{"compound": "CdCl6Ni2", "system": "two-dimensional crystal", "method": "SCAN", "largest single-site spin moment (m_max) [μB]": 1.586}
{"compound": "O5WZr", "space_group": "I4mm", "system": "at 3 GPa", "method": "DFT (PBEsol)", "cell volume per atom [Å^3/atom]": 19.0}
{"compound": "Sr2CuO2I2", "system": "sheet, -0.5% biaxial strain in its plane", "method": "PBE+D3(BJ)", "strain energy E_s [meV atom⁻¹]": 0.500, "average in-plane stress (tensile positive) [N/m]": -0.703}
{"compound": "alpha-Ti", "space_group": "P63/mmc", "method": "revPBE", "softest optical mode frequency at q = 0 (negative if unstable) [1/cm]": 128.9}
{"compound": "w-boron nitride", "space_group": "P63mc", "method": "DFT (PBEsol)", "elastic Debye temperature θ_D [K]": 1906, "measured": "Debye temperature 1400 K (wurtzite, 300 K)"}
{"compound": "boron antimonide", "space_group": "F-43m", "method": "DFT (PBE)", "remark": "without LO-TO splitting", "highest Γ-point phonon frequency [1/cm]": 586}
{"compound": "BiGeSbSe4", "space_group": "I-4m2", "system": "at 3 GPa", "method": "PET-OMat-S (machine-learned potential)", "cell volume per atom [Å^3/atom]": 26.3}
{"compound": "η-AuSn4", "space_group": "Ccce", "system": "-0.75% biaxial strain parallel to (010)", "method": "PET-MAD-S 1.6 (machine-learned potential)", "cell volume per atom [Å^3/atom]": 25.4, "measured": "unstrained AuSn4 (Aea2): volume 24.84 Å³/atom (diffraction)"}
{"compound": "hcp osmium", "system": "at 6 GPa", "method": "DFT (PBE)", "unit-cell parameter a [Å]": 2.740, "c [Å]": 4.328, "ρ_calc [g cm⁻³]": 22.45, "mean NN distance [Å]": 2.681, "minimum first-shell coordination distance d_min of Os [Å]": 2.681, "longest center-to-vertex distance in the Os coordination polyhedron [Å]": 2.740, "measured": "Os (P63/mmc) at ambient pressure: a = 2.734, c = 4.32 Å (299 K); Os (cph, P63/mmc) at ambient pressure: density 22.61 g/cm³ (293 K)"}
{"compound": "MnP-type palladium monosilicide", "space_group": "Pnma", "method": "LAK", "electronic density of states at the Fermi level N(E_F) [states/eV per atom]": 0.218}
{"compound": "Ni3Ru2Si8Ta2", "space_group": "R3m", "system": "+1.5% biaxial strain parallel to (0001)", "method": "MACE-MPA-0 (machine-learned potential)", "strain energy E_s [meV atom⁻¹]": 2.555, "avg. in-plane stress (+ = tension) [GPa]": 1.795}
{"compound": "HgSeTeZn", "space_group": "P3m1", "method": "mBJ", "m_e* [mₑ]": 0.10}